Calculated properties

When Cs2InYBr6 (Fm-3m) (on the lattice of Cs2NaYBr6) is calculated with GGA-PBE, the lowest optical phonon at the zone centre (negative if imaginary) is -41.69 cm⁻¹.
When a sheet of HfPtS4 (+1% biaxial strain in its plane) is calculated with RPBE, the energy relative to the unstrained cell is 1.663 meV/atom and the mean in-plane stress, positive in tension is 0.778 N/m.
We ran LAK on FeTaO2Se2 (P2/m) and found that its net moment is 0.00 μB/atom.
We ran MACE-MPA-0 (machine-learned potential) on BaSrMn$_{2}$O$_{6}$ (No. 187) (under uniaxial strain of +2.4% in the [1$\bar{1}$00] direction) (remark: not the ground state) and found that its energy relative to the unstrained cell is 3.075 meV/atom and its uniaxial stress, positive in tension is 2.894 GPa.
We ran r2SCAN meta-GGA on Sn$_{2}$Ge$_{3}$Si$_{3}$ (No. 6) (-1.2% (001) biaxial strain) and found that its volume is 24.1 Å³/atom.
We ran GGA-PBE on ZrNb$_{5}$ (No. 10) and found that its lattice constant a is 2.940 Å, its lattice constant b is 4.677 Å, its lattice constant c is 8.234 Å, its density is 8.150 g/cm³, its mean distance to the nearest neighbour is 2.842 Å and its β of the conventional cell is 90.50 °.
We ran GGA-PBE on a two-dimensional (2D) nanosheet of CuBr and found that its ionization energy is 5.14 eV.
We ran DFT-LDA on VSnSe$_{4}$ (No. 164) (+1.5% (0001) biaxial strain) and found that its density of states within about 0.2 eV of the Fermi level is 0.533 states/eV per atom, its spin polarisation near the Fermi level is 74.18 % and its largest spin moment on one atom is 1.464 μB.
When HfZr$_{2}$SnO$_{8}$ (No. 38) (-0.5% (010) biaxial strain) is calculated with GGA-PBE, the lattice constant a is 3.571 Å, the lattice constant b is 7.306 Å, the lattice constant c is 10.63 Å, the density is 7.277 g/cm³, the mean distance to the nearest neighbour is 2.057 Å and the shortest distance from Sn to its first shell of neighbours is 2.054 Å.
We ran DFT-LDA on CuMgO₂ (P6̄m2, no. 187) and found that its volume is 10.6 Å³/atom.
When β-SnF2 (P212121) is calculated with GGA-PBEsol, the static permittivity is 17.4.
In the lab, GaTe0.5Se0.5 (alloy, monoclinic, C2/m) shows a band gap of 1.8 eV (nanostructure, photoluminescence). When Ga$_{2}$TeSe (No. 164) is calculated with HSE06@PBE, the calculated band gap is 0.99 eV.
We ran revTPSS on IrPt$_{2}$ (No. 71) (+3% (001) biaxial strain) and found that its calculated band gap is 0.00 eV.
When Lu2TaPO8 (Cm) is calculated with HSE06+D3(BJ), the calculated band gap is 4.47 eV.
In the lab, InTe (P63/mmc) shows a band gap of 1.8 eV (film, 2 layers, scanning tunnelling spectroscopy). We ran B3LYP on InTe (No. 194) and found that its calculated band gap is 1.18 eV.
We ran vdW-DF on InScN2 (P3m1) and found that its hole mass (harmonic mean over directions) is 1.049 m_e.
When RuMoN$_{2}$ (No. 123) is calculated with GGA-PBE, the calculated band gap is 0.00 eV.
In the lab, unstrained V3Pb (A15, Pm-3n) shows a band gap of 0 eV (a metal, no gap). When V$_{3}$Pb (No. 223) (constrained to the V$_{3}$Ge lattice) is calculated with r2SCAN meta-GGA, the calculated band gap is 0.00 eV.
When WMo₂ReS₈ (P6̄m2) (+2.4% (0001) biaxial strain) is calculated with PBE+D3(BJ), the density of states within about 0.4 eV of the Fermi level is 0.272 states/eV per atom, the energy relative to the unstrained cell is 12.24 meV/atom and the mean in-plane stress, positive in tension is 4.542 GPa.
We ran r2SCAN meta-GGA on Fe$_{2}$RuPd (No. 47) (constrained to the Fe$_{2}$CoPd lattice) and found that its density of states within about 0.2 eV of the Fermi level is 1.050 states/eV per atom, its mean Fermi velocity is 2.833 10⁵ m/s, its spin polarisation near the Fermi level is -12.37 % and its largest spin moment on one atom is 2.857 μB.
Experimentally, unstrained IrSn4 (I41/acd) has a volume of 22.66 Å³/atom (diffraction). When IrSn$_{4}$ (No. 68) (-1.5% (001) biaxial strain) is calculated with GGA-PBEsol, the volume is 22.3 Å³/atom.
We ran r²SCAN+rVV10 on Pt$_{2}$Ni$_{2}$SiGe$_{3}$ (No. 6) and found that its calculated band gap is 0.00 eV.
When unstrained CaAgAs (P-62m) is measured, the volume is 21.32 Å³/atom (diffraction). When CaAgAs (No. 189) (-1.6% (0001) biaxial strain) is calculated with PBE+D3(BJ), the volume is 20.4 Å³/atom.
We ran HSE06@PBE on Na$_{2}$TaNbO$_{6}$ (No. 146) and found that its calculated band gap is 4.56 eV.